| crystal | symmetry | case | method | remark | result | experiment |
|---|---|---|---|---|---|---|
| SiC | P3m1, no. 156 | - | PBEsol | - | density of states within about 0.2 eV of the Fermi level 0.316 states/eV per atom | - |
| D019 Ti3Ga | P63/mmc | +1.5% uniaxial strain along [11-20] | PBEsol | - | volume 16 Å³/atom | unstrained Ti3Ga (P63/mmc): volume = 16.54 Å³/atom (diffraction) |
| ZnHgSeTe | Pmm2, no. 25 | +0.5% biaxial strain in the (100) plane | SevenNet-0 (machine-learned potential) | - | energy relative to the unstrained cell 0.298 meV/atom; mean in-plane stress, positive in tension 0.319 GPa | - |
| K2SbNbO6 | P4/mmm | -2.4% biaxial strain in the (001) plane | PW91 | - | energy relative to the unstrained cell 20.93 meV/atom; mean in-plane stress, positive in tension -11.07 GPa | - |
| Li2PbSi | P63/mmc | at 1 GPa | CHGNet 0.3.0 (machine-learned potential) | - | volume 21 Å³/atom | - |
| ReSSe | Imm2 | - | PBE | - | density of states within about 0.4 eV of the Fermi level 0.549 states/eV per atom; spin polarisation near the Fermi level 15.24 %; largest spin moment on one atom 0.520 μB | - |
| PtCoO₂ delafossite | - | at 6 GPa | WC | - | mean Fermi velocity 6.979 10⁵ m/s | - |
| RuCoNi | I4mm | - | PET-OMat-S (machine-learned potential) | - | lowest optical phonon at the zone centre (negative if imaginary) 165.9 cm⁻¹ | - |
| ScAl₃N₄ | Cm, no. 8 | +2% biaxial strain in the (100) plane, other dimensions held | vdW-DF2 | - | calculated smallest direct gap 3.731 eV | - |
| HfZr₃O₈ | Pmm2, no. 25 | +1.6% biaxial strain in the (100) plane, other dimensions held | PBE | - | lowest optical phonon at the zone centre (negative if imaginary) -51.92 cm⁻¹ | - |
| Pd₆MoSi₆ | P6/mmm, no. 191 | - | PBEsol | - | density of states within about 0.4 eV of the Fermi level 0.408 states/eV per atom | - |
| CeAu₄Si₂ | Cmmm, no. 65 | -1.5% biaxial strain in the (100) plane | PBE | - | lattice constant a 4.449 Å; lattice constant b 13.76 Å; lattice constant c 4.304 Å; density 12.41 g/cm³; mean distance to the nearest neighbour 2.559 Å; shortest distance from Si to its first shell of neighbours 2.327 Å | - |
| fluorite-type SiO₂ | - | - | MACE-MPA-0 (machine-learned potential) | - | energy relative to the C2221 structure 1158 meV/atom | - |
| ZrNb₄VN₆ | P3m1, no. 156 | on the lattice of RuNb4VN6 | r2SCAN | - | density of states within about 0.4 eV of the Fermi level 0.518 states/eV per atom | - |
| Co₂PtNi₂ | R3m, no. 160 | - | SevenNet-l3i5 (machine-learned potential) | - | formation energy 0.0 eV/atom | - |
| Zr3Nb3C4 | P3m1 | at 5 GPa | r2SCAN | - | lattice constant a 3.228 Å; density 7.025 g/cm³; mean distance to the nearest neighbour 2.207 Å; mean distance from the Zr site to its first shell of neighbours 2.288 Å | - |
| Ag | Im-3m | - | PET-MAD-S 1.6 (machine-learned potential) | - | elastic constant C11 75.47 GPa; elastic constant C12 83.85 GPa; elastic constant C44 55.19 GPa | - |
| TaNbN₂ | P6̄2m, no. 189 | - | PBE | - | formation energy -1.2 eV/atom | - |
| Na₂LiCoF₆ | P2₁/c, no. 14 | - | PBE+U | - | volume 12 Å³/atom | - |
| Zn₄Te₂SSe | C2, no. 5 | C2 order | HSE06 | doubtful: it includes the strain energy of another functional's geometry | energy relative to the Amm2 order -1.990 meV/atom | - |
| β-Ge3N4 | P63/m | -0.5% biaxial strain in the (0001) plane | PBEsol | - | hole mass (harmonic mean over directions) 8.819 m_e; energy relative to the unstrained cell 0.788 meV/atom; mean in-plane stress, positive in tension -2.054 GPa | - |
| MgIrAs₂ | R3m, no. 160 | - | rev-vdW-DF2 | - | density of states within about 0.2 eV of the Fermi level 0.535 states/eV per atom; mean Fermi velocity 4.788 10⁵ m/s | - |
| In₂GeSiO₇ | Cm, no. 8 | - | PBEsol | - | volume 12 Å³/atom | - |
| Mg3NiO4 | Pm-3m | - | CHGNet 0.3.0 (machine-learned potential) | not the ground state | volume 10 Å³/atom | - |